Computed values

We ran GGA-PBE on WSiC2 (Pm) (+0.5% uniaxial strain along [010]) and found that its longest distance from Si to its first shell of neighbours is 1.989 Å and its mean transverse strain is -0.139 %. When Y2Mo2O7 (Fd-3m, no. 227) is calculated with GGA-PBEsol, the magnetic moment is 0.36 μB per atom. We ran PET-OMat-S (machine-learned potential) on ordered Ga0.5Al0.5Sb (P2/m, no. 10) and found that its lowest optical phonon at the zone centre (negative if imaginary) is 34.44 cm⁻¹. We ran PET-OMat-S (machine-learned potential) on Mo2Ni (Fm-3m, no. 225) (at 3 GPa) and found that its volume is 15.6 Å³ per atom. When 1T-platinum disulphide is calculated with DFT-LDA (remark: doubtful: it relaxed to a cell whose proportions differ from the given one's by over 8%), the lowest optical phonon at the zone centre (negative if imaginary) is 294.5 cm⁻¹. We ran rev-vdW-DF2 on SnPbSTe (R3m) (at 4.5 GPa) (remark: doubtful) and found that its shortest distance from Pb to its first shell of neighbours is 2.928 Å. We ran MACE-MPA-0 (machine-learned potential) on Lu2TaNbO8 (P2) and found that its formation energy is -3.38 eV per atom. We ran AM05 on MnCoPtNi5 (Immm, no. 71) and found that its theoretical band gap is 0.00 eV. We ran GGA-PBE on PbCaZrHfO6 (F-43m) and found that its theoretical smallest direct gap is 3.151 eV. We ran GGA-PBE on ScGaO3 (C2/m) and found that its lattice constant a is 12.98 Å, its lattice constant b is 3.198 Å, its lattice constant c is 6.013 Å, its density is 4.433 g/cm³, its mean distance to the nearest neighbour is 1.909 Å and its β of the conventional cell is 102.4 °. When wurtzite Si0.5Ge0.5 is calculated with r2SCAN meta-GGA, the density is 3.929 g/cm³, the mean distance to the nearest neighbour is 2.396 Å, the lattice constant a is 3.903 Å, the lattice constant c is 6.451 Å and the shortest distance from Si to another atom is 2.396 Å. In experiments on unstrained SiC (4H, P63mc), the band gap is 3.26 eV (300 K). We ran GW (G₀W₀@PBE) on carborundum (P3m1, no. 156) (under uniaxial strain of +1% in the [0001] direction) and found that its theoretical band gap is 2.55 eV. When Nb3Mo3PtAl (R3) is calculated with r2SCAN meta-GGA (remark: doubtful: it includes the strain energy of another functional's geometry), the formation energy is -0.28 eV per atom. We ran GGA-PBE on NiCu2Zn (P4/mmm) (at 4 GPa) and found that its density of states within about 0.2 eV of the Fermi level is 0.281 states/eV per atom and its mean Fermi velocity is 6.366 10⁵ m/s. In experiments on CoFe (Pm-3m), the bulk modulus is 188 GPa (300 K). When B2 CoFe is calculated with GGA-PBE, the bulk modulus is 191 GPa. We ran GGA-PBEsol on CdMnTe2 (Cm, no. 8) (remark: doubtful) and found that its electron effective mass is 1.21 electron masses. We ran WC on elemental ruthenium (at 6 GPa) and found that its lowest optical phonon at the zone centre (negative if imaginary) is 202.2 cm⁻¹. When Pb2SnTiO6 (R3m, no. 160) is calculated with B3LYP, the theoretical smallest direct gap is 4.236 eV. When NbMo3O8 (Cmmm, no. 65) is calculated with GGA-PBEsol, the formation energy is -2.20 eV per atom. When an ultrathin sheet of ordered Bi2Se0.5Te2.5 (+3.6% in-plane uniaxial strain perpendicular to the shortest lattice vector) is calculated with GGA-PBEsol, the ionization energy is 5.38 eV. We ran r2SCAN meta-GGA on YGa3 (Pm-3m, no. 221) and found that its volume is 19.1 Å³ per atom. When Ga2BC2 (I4/mmm, no. 139) is calculated with SevenNet-l3i5 (machine-learned potential), the volume is 10.8 Å³ per atom. When TiVGe2Si2 (F222, no. 22) is calculated with GGA-PBE, the density of states within about 0.2 eV of the Fermi level is 0.356 states/eV per atom. When InGaPSb (Pmm2, no. 25) (-0.8% biaxial strain parallel to (001)) is calculated with GGA-PBE, the lowest optical phonon at the zone centre (negative if imaginary) is 53.92 cm⁻¹.